First-principles data

| Formula | Symmetry | Case | Functional | V/N [Å^3/atom] | experimental value |
|---|---|---|---|---|---|
| FeRuBi2O6 | R3, #146 | +0.8% uniaxial strain along [0001] | PBE | 12.9 | - |
| Ba2RuNbO6 | P4/mmm | +1% biaxial strain in the (001) plane | SevenNet-l3i5 (machine-learned potential) | 14.1 | - |
| low quartz (silicon(IV) oxide) | - | -2.4% biaxial strain in the (0001) plane | PET-OMAD-S+D3(BJ) (machine-learned potential) | 11.8 | unstrained SiO2 (P3121): volume = 12.56 Å³/atom (diffraction) |
| SnPbCs2Br6 | Fm-3m, #225 | +1.6% uniaxial strain along [001] | r²SCAN | 41.2 | - |
| La4BiSb3 | Pm-3m | -1.5% uniaxial strain along [001] | PBE | 35.1 | - |
| SnPdAuAg | Pm, #6 | - | vdW-DF-cx | 17.9 | - |
| Zn7HgSe6Te2 | Amm2 | - | Stillinger-Weber (force field) | 24.9 | - |
| ZrGe2SiS8 | Imm2, #44 | at 4 GPa | LDA | 18.5 | - |
| LaSi2TaO8 | I-4m2, #119 | - | MACE-MPA-0 (machine-learned potential) | 12.1 | - |
| Zn4MgO5 | R3m, #160 | - | MACE-MPA-0 (machine-learned potential) | 12.4 | - |
| Zr4GeO10 | R-3m, #166 | - | rigid-ion Morse (force field) | 10.6 | - |
| SnGeSeTe | R3m, #160 | - | rVV10 | 29.3 | - |